PtZnC4N4 (P42/mcm): theory against experiment

### Lattice constant c
| source | value | notes |
|---|---|---|
| measured | 13.455 Å | single crystal, 291 K, single-crystal X-ray diffraction |
| HSE | 13.28 Å | calculated |
| r²SCAN | 13.42 Å | calculated |

### Lattice constant a
| source | value | notes |
|---|---|---|
| measured | 5.359 Å | single crystal, 291 K, single-crystal X-ray diffraction |
| r²SCAN | 5.353 Å | calculated |
| HSE | 5.444 Å | calculated |